spinel Co3O4 by PBE+D3 (remark: D3 may have made this false; in its own antiferromagnetic order) => magnetic moment per atom 0.0 μ_B/atom
LuMnO3 (No. 185) by vdW-DF2 => calculated electronic band gap 0.7 eV; vs measured: band gap = 1.1 eV (single crystal, onset of optical conductivity)
β-FeB (Pnma) by DFT (PBE) => G (polycrystalline average) 142 GPa, Young's modulus (isotropic average) 365 GPa, effective isotropic Poisson ratio 0.290, C11 379 GPa, C12 247 GPa, C13 189 GPa; vs measured: Young's modulus = 350 GPa, Poisson's ratio = 0.15
rock salt AgCl by DFT (PBE) => sound velocity, longitudinal 3.08 km/s, shear sound velocity 1.13 km/s, T_D 136 K; vs measured: longitudinal speed of sound = 3.114 km/s (rock salt, 295 K, Hill average of single-crystal elastic constants, ultrasonic pulse), transverse speed of sound = 1.194 km/s (rock salt, 293 K, Hill average of single-crystal constants, ultrasonic pulse), Debye temperature = 180 K